With HSE, we obtain for Li₃SCl [R3m, no. 160] a calculated direct gap E_g^dir of 4.89 eV.

Calculations on K2BaGe4 [R3m] with HSE yield a calculated direct gap E_g^dir of 1.67 eV.

With HSE, we obtain for BaMnF₄ [Cmc2₁, no. 36] a calculated direct gap E_g^dir of 5.26 eV.

With r²SCAN, we obtain for NaOsO3 [Pnna] a calculated direct gap E_g^dir of 0.81 eV. In the lab, NaOsO3 (Pnma) shows a band gap of 0.1 eV (extrapolated to 0 K, by optical conductivity).